First-principles data

crystal	space group	experiment	method	remark	magnetic moment [μB per atom]
BaTa2O3(PO4)2	R-3m	-	DFT (r2SCAN)	-	0.00
VP2O7	No. 24	-	DFT (r2SCAN)	-	0.00
MgSb2S4	No. 62	-	hybrid DFT (HSE06)	-	0.00
AuAsTeO6	C2	-	DFT (r2SCAN)	-	0.00
Sc2TeI4	No. 229	-	r2SCAN+rVV10	-	0.00
MgGa2GeN4	No. 111	-	DFT (r2SCAN)	-	0.00
Rb32AcTi7O31F	No. 1	-	r2SCANh	-	0.00
nine-layer rhombohedral BaRuO3	-	BaRuO3 (3C cubic perovskite, Pm-3m): saturation moment per atom 0.16 μB	DFT (r2SCAN)	the magnetic order is undecided	0.13
YCu3O6	No. 12	-	r2SCAN+U+rVV10	-	0.00
Sc9Bi5O5	No. 12	-	r2SCAN+rVV10	-	0.00
Zr3O3N2	P-1	-	DFT (r2SCAN)	-	0.00
B3AsO6	No. 15	-	DFT (PBEsol)	-	0.00
ScTi5N3	No. 12	-	DFT (r2SCAN)	-	0.00
In2O3	No. 166	-	r2SCAN+rVV10	-	0.00
CsAgTe	No. 12	-	r2SCAN+rVV10	-	0.00
Li2TaAl	No. 216	-	DFT (r2SCAN)	-	0.00
ScHf2NbC3N	No. 160	-	DFT (r2SCAN)	-	0.00
Ba9Nb10O30	No. 2	-	DFT (r2SCAN)	-	0.00
Zr6Al4N3	No. 63	-	DFT (r2SCAN)	-	0.00
CsScF4	No. 40	-	DFT (r2SCAN)	-	0.00
ZrAsN	No. 63	-	DFT (r2SCAN)	-	0.00
NaCa12Sn4SbTe18	No. 8	-	DFT (r2SCAN)	-	0.00
ScHf7Au8In8	No. 216	-	DFT (r2SCAN)	-	0.00
CaAgTlIn	No. 11	-	DFT (r2SCAN)	-	0.00
ThTi2O6	No. 12	-	r2SCAN+rVV10	-	0.00
Nb2MnFeRuSi	No. 11	-	DFT (r2SCAN)	-	0.00
CaSc2Hf2N5	No. 12	-	DFT (r2SCAN)	-	0.00
Cu9O8(O2)	No. 14	-	r2SCAN+U+rVV10	-	0.00
Y8Bi5Ge3Te24	Cm	-	r2SCAN+rVV10	-	0.00
HfZrSiN4	Imma	-	DFT (r2SCAN)	-	0.00
Ba9As2Se6	No. 63	-	r2SCANh	-	0.00
Li2HgSiTe2S2	No. 5	-	DFT (r2SCAN)	-	0.00